First-principles data

| Crystal | Symmetry | Case | Method | Remark | Result | experimental value |
|---|---|---|---|---|---|---|
| TaWS4 | - | free-standing 2D crystal, under an in-plane biaxial strain of +3.6% | DFT (r2SCAN) | - | N(E) within ~0.2 eV of E_F 0.312 states/eV per atom; strain energy per atom 41.22 meV per atom; mean in-plane 2D stress (positive = tensile) 5.576 N/m | - |
| Fe2OSe | R-3m, #166 | - | DFT (PBEsol) | not the ground state | N(E) within ~0.2 eV of E_F 0.878 states/eV per atom; avg. Fermi velocity v_F 2.336 10⁵ m/s; electron spin polarization in an energy window around E_F -43.39 %; maximum atom-resolved spin moment 2.904 μB | - |
| CrSnO3 | R3, #146 | - | RPBE+U | not the ground state | N(E) within ~0.2 eV of E_F 0.441 states/eV per atom; maximum atom-resolved spin moment 2.832 μB | - |
| CrMnP2 | P-3m1 | - | SCAN | doubtful | N(E) within ~0.2 eV of E_F 0.595 states/eV per atom; avg. Fermi velocity v_F 2.969 10⁵ m/s; electron spin polarization in an energy window around E_F -37.58 %; maximum atom-resolved spin moment 2.367 μB | - |
| rock-salt zirconium mononitride | Fm-3m, #225 | - | DFT (PBE) | - | N(E) within ~0.2 eV of E_F 0.339 states/eV per atom; avg. Fermi velocity v_F 10.06 10⁵ m/s; Hill shear modulus 150.8 GPa; E_VRH 376.7 GPa; second-order elastic constant C11 533.8 GPa; second-order elastic constant C12 108.4 GPa | shear modulus = 160 GPa, Young's modulus = 510 GPa (fcc), C11 = 471 GPa (295 K, neutron scattering), C12 = 88 GPa (295 K, neutron scattering) |
| ordered NiGe0.25Si0.75 | Pm, #6 | - | DFT (LDA) | - | N(E) within ~0.2 eV of E_F 0.300 states/eV per atom | - |
| NiCu4Zn5 | P4/mmm, #123 | (001) plane strained biaxially by -1.6% | DFT (PBE) | - | N(E) within ~0.2 eV of E_F 0.329 states/eV per atom; average in-plane stress (tensile positive) -0.315 GPa | - |
| Ta3Al5 | Pmmm, #47 | (001) plane strained biaxially by -1% | DFT (PBEsol) | - | N(E) within ~0.2 eV of E_F 0.483 states/eV per atom | - |
| SnReS2Te2 | P3m1, #156 | - | r2SCAN+rVV10 | - | N(E) within ~0.2 eV of E_F 0.716 states/eV per atom | - |
| SnSTe | R3m, #160 | - | DFT (PBE) | - | N(E) within ~0.2 eV of E_F 0.629 states/eV per atom; avg. Fermi velocity v_F 5.757 10⁵ m/s | - |
| Pd3Sn | Pmmn | - | DFT (PBE) | - | N(E) within ~0.2 eV of E_F 0.366 states/eV per atom | - |
| ZrWMo2N4 | P2/m, #10 | - | LAK | - | N(E) within ~0.2 eV of E_F 0.454 states/eV per atom | - |
| GdZnTl | P63/mmc | -0.8% biaxial strain in the (0001) plane | PBE+U | doubtful | N(E) within ~0.2 eV of E_F 0.466 states/eV per atom; electron spin polarization in an energy window around E_F -13.72 % | - |
| NiSi2 (nickel disilicide) | Fm-3m, #225 | -2.4% axial strain in the [001] direction | TPSS | - | N(E) within ~0.2 eV of E_F 0.301 states/eV per atom; avg. Fermi velocity v_F 6.471 10⁵ m/s; strain energy per atom 1.564 meV per atom; uniaxial stress σ (positive in tension) -1.611 GPa | - |
| PtCu5Al2 | R-3m, #166 | under 2 GPa pressure | DFT (PBE) | - | N(E) within ~0.2 eV of E_F 0.267 states/eV per atom | - |
| In (indium metal) | I4/mmm, #139 | - | DFT (r2SCAN) | - | N(E) within ~0.2 eV of E_F 0.439 states/eV per atom; avg. Fermi velocity v_F 15.87 10⁵ m/s; second-order elastic constant C11 47.25 GPa; second-order elastic constant C12 42.38 GPa; second-order elastic constant C13 39.18 GPa; second-order elastic constant C33 46.07 GPa | C11 = 44.5 GPa (single crystal, 293 K), C12 = 40.06 GPa (tetragonal, single crystal, 300 K, adiabatic), C13 = 41.5 GPa (tetragonal, single crystal), C33 = 45.15 GPa (tetragonal, single crystal, 300 K, adiabatic) |
| L10 PtPd | P4/mmm, #123 | +1.5% biaxial strain in (001), no Poisson relaxation | DFT (LDA) | - | N(E) within ~0.2 eV of E_F 1.979 states/eV per atom; avg. Fermi velocity v_F 3.122 10⁵ m/s | - |
| TiTa2Nb2Ru5 | P4/mmm | at 5 GPa | MS2 | - | N(E) within ~0.2 eV of E_F 0.864 states/eV per atom | - |
| rock-salt titanium mononitride | Fm-3m, #225 | -0.75% axial strain in the [110] direction | DFT (PBEsol) | - | N(E) within ~0.2 eV of E_F 0.401 states/eV per atom; avg. Fermi velocity v_F 7.324 10⁵ m/s; strain energy per atom 0.771 meV per atom; uniaxial stress σ (positive in tension) -3.598 GPa | - |
| Cd3CS | Pmmm, #47 | keeping the Cd3CSe lattice | RPBE | - | N(E) within ~0.2 eV of E_F 0.104 states/eV per atom | - |
| NiAgCu2In2 | P-6m2, #187 | - | DFT (PBE) | - | N(E) within ~0.2 eV of E_F 0.329 states/eV per atom | - |
| ordered Hf0.5Zr0.5W2 | F-43m, #216 | - | DFT (LDA) | - | N(E) within ~0.2 eV of E_F 0.443 states/eV per atom | - |
| TiRuPtAl | P4mm, #99 | - | DFT (PBE) | - | N(E) within ~0.2 eV of E_F 0.517 states/eV per atom; avg. Fermi velocity v_F 3.317 10⁵ m/s | - |
| Ni5Au2 | C2/m | -2% biaxial strain in the (001) plane | DFT (PBEsol) | - | N(E) within ~0.2 eV of E_F 1.711 states/eV per atom; electron spin polarization in an energy window around E_F -77.60 %; maximum atom-resolved spin moment 0.556 μB | - |
| TiTa | Cmmm, #65 | -1.2% axial strain in the [100] direction | rSCAN | - | N(E) within ~0.2 eV of E_F 1.661 states/eV per atom; avg. Fermi velocity v_F 3.616 10⁵ m/s | - |
| Hf2ZrTiSi4 | Pm, #6 | (010) plane strained biaxially by +1.6% | DFT (PBE) | - | N(E) within ~0.2 eV of E_F 0.291 states/eV per atom; strain energy per atom 7.004 meV per atom; average in-plane stress (tensile positive) 4.019 GPa | - |
| cubic Laves phase NaAu2 | - | under 7.5 GPa pressure | DFT (PBEsol) | doubtful | N(E) within ~0.2 eV of E_F 0.214 states/eV per atom | - |
| ZrCo3B2 | P6/mmm, #191 | +2% axial strain in the [11-20] direction | DFT (PBE) | - | N(E) within ~0.2 eV of E_F 0.558 states/eV per atom; uniaxial stress σ (positive in tension) 5.567 GPa | - |
| alpha-titanium | - | - | DFT (PBEsol) | - | N(E) within ~0.2 eV of E_F 1.108 states/eV per atom; avg. Fermi velocity v_F 2.684 10⁵ m/s | - |
| NbSi4C3Ge2 | P3m1, #156 | - | SCAN | - | N(E) within ~0.2 eV of E_F 0.349 states/eV per atom | - |
| HfZrNb2N4 | P2/m, #10 | (001) plane strained biaxially by -0.8% | DFT (PBEsol) | - | N(E) within ~0.2 eV of E_F 0.345 states/eV per atom; strain energy per atom 2.219 meV per atom; average in-plane stress (tensile positive) -3.812 GPa | - |
| Li2AuGe | F-43m, #216 | - | PBE+D3(BJ) | - | N(E) within ~0.2 eV of E_F 0.251 states/eV per atom; avg. Fermi velocity v_F 9.947 10⁵ m/s | - |